| Crystal | Space group | Case | expt. | Functional | Remark | Result |
|---|---|---|---|---|---|---|
| Hg₇Se₃Te₄ | R3m | - | - | DFT (PBEsol) | without LO-TO splitting | highest Γ-point phonon frequency 167 cm^-1 |
| ordered Hf₁.₅Zr₀.₅CN | Cmmm | - | - | PET-OMat-S (machine-learned potential) | - | formation energy from the elements -1.5 eV per atom |
| Hf₂TiN₂ | R-3m | +2.25% shear deformation between [0001] and [1-100] | - | BEEF-vdW | doubtful: the average over energy may be far from the value at the Fermi level itself, and can even change the other way | DOS within ~0.2 eV of E_F 0.490 states/eV per atom |
| KInSe₂ | P-3m1 | - | - | RPA@r2SCAN | - | formation energy from the elements -1.0 eV per atom |
| ordered K₀.₅Rb₀.₅LiCdO₂ | Cm | - | - | r2SCAN+D3(BJ) | doubtful: it includes the strain energy of another functional's geometry | alloy formation enthalpy from the P3m1 parent compounds RbLiCdO₂ and KLiCdO₂ 4.811 meV/atom |
| Zr2Ti2SnSb | I4mm | - | - | DFT (PBEsol) | - | wavenumber of the lowest-lying optical phonon at the Brillouin zone centre (negative if imaginary) 90.75 cm^-1 |
| In2Ga5P3Sb4 | R3m | - | - | PET-OMat-S (machine-learned potential) | without LO-TO splitting | highest Γ-point phonon frequency 336 cm^-1 |
| silicon monophosphide | P-3m1 | -0.5% (0001) biaxial strain | unstrained SiP (Cmc21): highest zone-centre phonon = 554 cm⁻¹ (polarised Raman) | r2SCAN+D3(BJ) | without LO-TO splitting | highest Γ-point phonon frequency 566 cm^-1 |